Calculated properties

According to HISS, neutral antisite Pd on the P sublattice in BaPdP (space group #198) (cell size N_atoms = 24) has a density of states N(E) averaged over approximately E_F ± 0.4 eV of 0.337 states/eV per atom.

At the HISS level, the (10-10) surface of Cu3Sn2Bi (space group P63/mmc) (3.6 Å film) shows a calculated E_g of 0.0 eV.

At the DFT-HSE06 level, Na4MoN2SO (space group #1) shows a crystallographic density D_x of 2.755 g cm⁻³, a mean nearest-neighbour distance of 2.111 angstrom, a lattice parameter a of 6.159 angstrom, a unit-cell parameter b of 6.368 angstrom, a c-axis lattice parameter of 9.464 angstrom and an average distance between each O atom and its closest neighbour of 1.868 angstrom.

At the DFT-HSE06 level, the (010) surface of ScNb2B4 (space group Immm) (6.7 Å film) shows a work function φ of 4.3 eV.

At the r2SCAN+rVV10 level, MgAg2Cu (space group #119) shows a V/N of 16 Å³ per atom.

According to HSE12s, the (100) surface of MnNi2Zn (space group I4/mmm) (7.5 Å film) has a max. atomic spin moment m_s of 4.381 μB.

According to vdW-DF2, the (001) surface of BiO2 (space group C2/c) (6.6 Å film) (remark: doubtful: it includes the strain energy of another functional's geometry) has an E_surf of 0.9 J/m^2.

According to MACE-MPA-0 (machine-learned potential), CaNi2Al2 (space group #69) has a V/N of 17 Å³ per atom.

According to DFT-PBEsol, a substitutional Ti impurity at the La site in rhombohedral perovskite LAO (1 of 8 replaced) has a substitutional energy of 4.4 eV.

According to DFT-HSE06, a substitutional Ga impurity at the Al site (site 1 of 6) in Ni3CuAl6 (space group #156) (Ga doping level: 16.7%) has a density of states N(E) averaged over approximately E_F ± 0.4 eV of 0.178 states/eV per atom.

According to HISS, the (100) surface of Au3Ag5 (space group I-4m2) (4.1 Å film) has a calculated E_g of 0.0 eV.

According to DFT-HSE06, neutral C at an interstitial site in RuPt12Pd3 (space group #123) (cell size N_atoms = 32) has a density of states N(E) averaged over approximately E_F ± 0.4 eV of 1.061 states/eV per atom.

At the DFT-r2SCAN level, the (100) surface of ZrWSi (space group Pnma) (10.4 Å film) shows a work function φ of 3.1 eV.

At the HISS+SOC level, the (100) surface of Na2UO4 (space group Pbam) (11.4 Å film) shows a calculated minimum direct band gap of 4.265 eV.

According to r2SCAN+SOC, S substituting for As (site 3 of 4) in In3Al3N2As4 (space group P3m1) (1 in 12) has a density of states N(E) averaged over approximately E_F ± 0.4 eV of 0.074 states/eV per atom.

At the DFT (LDA) level, a substitutional Ta impurity at the W site in W2OF8 (space group #12) (1 of 6 replaced) shows a calculated widest band gap in the vicinity of the Fermi level of 4.282 eV and a calculated electronic gap between occupied and empty levels of 0.000 eV.

According to DFT-r2SCAN, Hf5Te6Se2 (space group #12) has a calculated E_g of 0.0 eV.

According to DFT-HSE06, a substitutional Sr impurity at the La site in La2ScPd4Sb3 (space group #21) (1 of 6 replaced) has a substitutional energy of 0.8 eV.

At the DFT-PBEsol level, Zr4Ti3SnO16 (space group #25) shows a heat of formation of -3.1 eV per atom.

At the PET-MAD-S 1.6 (machine-learned potential) level, RhPdZnAl (space group #99) shows a heat of formation of -0.8 eV per atom.

According to DFT-HSE06, a (100)-oriented surface of Li2MnTeO6 (space group #5) (film 7.1 angstroms in thickness) has an E_surf of 1.2 J/m^2.

According to DFT-PBEsol, a neutral P vacancy in La2PTe (space group R3m) (28-atom cell, from the pure elements) has a defect formation enthalpy ΔH_f of 4.0 eV.

At the PET-OMat-S (machine-learned potential) level, CaHfIr (space group #129) shows a C44 of 15.62 GPa, a Poisson's ratio (Hill) of 0.356, a longitudinal wave speed c_L in a polycrystal of 3.237 km/s, a transverse sound velocity v_t of the polycrystalline aggregate of 1.529 km/s and a Debye temperature from elastic wave velocities of 176.0 K.

According to DFT-HSE06, white tin (tin) has a V/N of 27 Å³ per atom. In experiments on Sn (I41/amd), the volume is 27.05 Å³/atom (diffraction).